{"compound": "MgCdSn₂P₂As₂", "space_group": "P1", "method": "HSEsol", "calculated E_g^dir [eV]": 1.259}
{"compound": "Pb₃ZnSTe₂Se", "space_group": "Pm", "system": "-2.4% uniaxial strain parallel to [001]", "method": "AM05", "calculated band gap E_g [eV]": 0.69}
{"compound": "Ba3GeN", "space_group": "Pm-3m", "method": "vdW-DF2", "volume [Å³/atom]": 35.1}
{"compound": "ZnCdHfO₄", "space_group": "Amm2", "method": "HSE06", "remark": "doubtful: it includes the strain energy of another functional's geometry", "mixing energy relative to Zn₂HfO₄ and Cd₂HfO₄ in the Cmmm structure [meV per atom]": 37.36}
{"compound": "PdPtAgZn", "space_group": "I4/mmm", "method": "PBEsol", "E_f [eV atom⁻¹]": -0.32}
{"compound": "Sc₄NiIr₃", "space_group": "I4/mmm", "method": "r2SCAN", "density of states within about 0.2 eV of the Fermi energy [states/eV per atom]": 0.403}
{"compound": "Ti₄RuPd", "space_group": "P4/mmm", "system": "(001) in-plane biaxial strain of -3%", "method": "PBEsol", "remark": "doubtful: the average over energy may be far from the value at the Fermi level itself, and can even change the other way", "density of states within about 0.2 eV of the Fermi energy [states/eV per atom]": 0.742}
{"compound": "Ti₄SnC₂Se", "space_group": "P6̄m2", "method": "PBEsol", "remark": "without LO-TO splitting", "highest phonon wavenumber at q = 0 (without LO–TO splitting) [1/cm]": 617}
{"compound": "Mg₃Ni₂Cu", "space_group": "Cmmm", "method": "v2-sregTM", "remark": "doubtful", "density of states within about 0.2 eV of the Fermi energy [states/eV per atom]": 0.450}
{"compound": "stannite CZTS", "system": "+0.75% uniaxial strain parallel to [100]", "method": "PET-OMat-S (machine-learned potential)", "remark": "without LO-TO splitting", "highest phonon wavenumber at q = 0 (without LO–TO splitting) [1/cm]": 326, "experiment": "unstrained Cu2ZnSnS4 (I-4): highest zone-centre phonon 352 cm⁻¹ (single crystal, polarised Raman scattering)"}
{"compound": "Mo₃WO₁₂", "space_group": "Cm", "system": "(001) in-plane biaxial strain of -2.4%", "method": "r2SCAN", "calculated band gap E_g [eV]": 1.04}
{"compound": "CsCl-type ruthenium monosilicide", "space_group": "Pm3̄m", "system": "shear strain of +2.25% between the [110] and [001] directions", "method": "PBEsol", "density of states within about 0.2 eV of the Fermi energy [states/eV per atom]": 0.110, "elastic strain energy [meV per atom]": 1.696, "shear stress [GPa]": 2.007}
{"compound": "In₃Al₂P₂Sb₃", "space_group": "R3m", "system": "(0001) in-plane biaxial strain of -3%", "method": "SevenNet-0 (machine-learned potential)", "volume [Å³/atom]": 28.9}
{"compound": "Hf₅ZrAuSn", "space_group": "Pmm2", "method": "r2SCAN+SOC", "density of states within about 0.4 eV of the Fermi energy [states/eV per atom]": 0.769}
{"compound": "AuInTe4", "space_group": "C2/m", "method": "PBEsol", "E_f [eV atom⁻¹]": -0.12}
{"compound": "hexagonal tungsten carbide", "space_group": "P6̄m2", "method": "TPSS", "density of states within about 0.4 eV of the Fermi energy [states/eV per atom]": 0.161}
{"compound": "H₂CdO₂", "space_group": "Cm", "system": "(001) in-plane biaxial strain of +3%", "method": "r2SCAN", "lowest zone-center optical phonon frequency (negative if imaginary) [1/cm]": 68.55, "relative permittivity ε_r (electronic contribution, averaged over directions)": 3.204, "n_∞ (orientational average)": 1.790, "experiment": "unstrained H2CdO2 (P-3m1): refractive index 1.802 (at 589 nm, in the basal plane)"}
{"compound": "HgInAlTe₄", "space_group": "I4̄", "method": "HISS+SOC", "elastic stiffness coefficient c13 [GPa]": 24.45, "elastic stiffness coefficient c33 [GPa]": 44.54, "elastic stiffness coefficient c44 [GPa]": 24.87, "Poisson's ratio (Hill)": 0.259, "polycrystalline P-wave velocity [km/s]": 2.967, "transverse sound velocity v_t of the polycrystalline aggregate [km/s]": 1.693}
{"compound": "RbKMgH₄", "space_group": "I4mm", "method": "PBEsol", "G_H [GPa]": 16.40, "Young's modulus (Voigt–Reuss–Hill average) [GPa]": 39.51, "elastic stiffness coefficient c11 [GPa]": 48.69, "elastic stiffness coefficient c12 [GPa]": 13.90, "elastic stiffness coefficient c13 [GPa]": 10.20}
{"compound": "RbKNaP", "space_group": "P6₃mc", "method": "PBEsol", "E_f [eV atom⁻¹]": -0.26}
{"compound": "LaCu₂BiO₂Se₂", "space_group": "P4mm", "system": "(100) in-plane biaxial strain of +1.5%", "method": "LC-ωPBE", "calculated E_g^dir [eV]": 5.313}
{"compound": "Cs2AgCl", "space_group": "P4/mmm", "method": "MGGAC", "calculated E_g^dir [eV]": 1.462}
{"compound": "Pt₂AgSn", "space_group": "Fm3̄m", "method": "HSE06", "E_f [eV atom⁻¹]": -0.35}
{"compound": "YZrLi2", "space_group": "Fm-3m", "system": "on the lattice of YZrZn2", "method": "PBEsol", "remark": "doubtful", "mean Fermi speed [10⁵ m/s]": 2.384}